First-principles data

SevenNet-0 (machine-learned potential) gives rhombohedral Ba3Al3SiGe2 in R32 an average volume per atom of 29 Å³ per atom.

DFT (PBEsol) gives orthorhombic Ba2SrZr3O9 in Amm2 (in the unit cell of Ba2SrTi3O9) an average nearest-neighbour interatomic distance of 2.127 Å and a Zr-site bond length averaged over the 6 nearest neighbours of 1.985 Å.

MACE-MPA-0 (machine-learned potential) gives tetragonal BaNi2Ge2 in I4/mmm an average volume per atom of 21 Å³ per atom.

DFT (PBEsol) gives NiHgPb4 in I422 an average volume per atom of 25 Å³ per atom.

revPBE predicts that cubic Fe2Ni in Fm-3m has a magnetization M of 2.2 μ_B/atom.

DFT (PBEsol) predicts that rhombohedral Fe2S3 in R-3c (+1.5% uniaxial deformation along [0001]) has a strain averaged over the two transverse directions of -0.378 %.

DFT (PBEsol) gives monoclinic Hf5CN4 in C2/m (remark: doubtful: it includes the strain energy of another functional's geometry) a ΔHf of -1.7 eV per atom.

PBEsol+SOC predicts that a two-dimensional (2D) nanosheet of Re2S3Se (in the unit cell of W2S3Se) has a near-Fermi-level density of states (DOS, window half-width ≈ 0.2 eV) of 0.331 states/eV per atom.

PET-OMat-S (machine-learned potential) predicts that orthorhombic Ti4PtAl7 in Pmmm has an average volume per atom of 16 Å³ per atom.

In the lab, TiO2 (phase not stated) shows a formation enthalpy of -939.7 kJ/mol (298.15 K). DFT (PBE) gives trigonal TiO2 in P3121 a ΔHf of -3.0 eV per atom.

HSE06@PBE gives rhombohedral LaYGa2O6 in R32 (external pressure of 15 GPa) a calculated band gap Eg of 6.0 eV.

Measurements on GaSe (P63/mmc) find a volume of 24.13 Å³/atom (diffraction). DFT-LDA predicts that beta-GaSe in P63/mmc has an average volume per atom of 24 Å³ per atom.

DFT (PBEsol) gives hexagonal HfN in P63/mmc (+1.2% uniaxial deformation along [0001]) a near-Fermi-level density of states (DOS, window half-width ≈ 0.2 eV) of 0.269 states/eV per atom, an E(ε) − E(0) of 2.564 meV/atom and a uniaxial stress (tension positive) of 6.184 GPa.

DFT (PBEsol) gives hexagonal HfCrN2 in P-6m2 a ΔHf of -0.9 eV per atom.

DFT (PBE) predicts that La2RuVO6 in P4/mmm (at 7.5 GPa) has an average volume per atom of 12 Å³ per atom.

PBE+U predicts that orthorhombic EuRh3Ge2 in Imma has a ΔHf of -0.7 eV per atom.

Experiment gives Cu2O (Pn-3m) a volume of 12.96 Å³/atom (diffraction). rigid-ion Morse (force field) gives Cu2O in Pn-3m an average volume per atom of 13 Å³ per atom.

PET-OMat-S (machine-learned potential) predicts that Zr2NbWC4 in C2/m (+2.4% uniaxial strain along [100]) has an E(ε) − E(0) of 8.279 meV/atom and a uniaxial stress (tension positive) of 9.402 GPa.

r2SCAN meta-GGA gives hexagonal CoCu in P63/mmc a magnetization M of 0.9 μ_B/atom.

DFT-LDA gives trigonal PtS2 in P-3m1 (+1% equibiaxial strain in (0001)) a lowest zone-center optical phonon frequency (negative if imaginary) of 288.7 1/cm.

PET-MAD-S 1.6+D3(BJ) (machine-learned potential) predicts that monoclinic ZrTiO4 in C2/m (-1.5% biaxial strain in (001), no Poisson relaxation) has an E(ε) − E(0) of 7.356 meV/atom and an average in-plane normal stress (+ tensile, − compressive) of -6.389 GPa.

DFT (PBEsol) gives trigonal InGaSb2 in P3m1 (+2% equibiaxial strain in (0001)) an average volume per atom of 32 Å³ per atom.

DFT (PBE) predicts that monoclinic Ti4N4SO in Cm has an average volume per atom of 17 Å³ per atom.

DFT (PBE) gives monoclinic Hf3ZrTi2N6 in Pm (+0.75% equibiaxial strain in (001)) a longest Ti–neighbour distance in the first coordination sphere of 2.275 Å and a relative change in the (001) interplanar spacing of -0.586 %.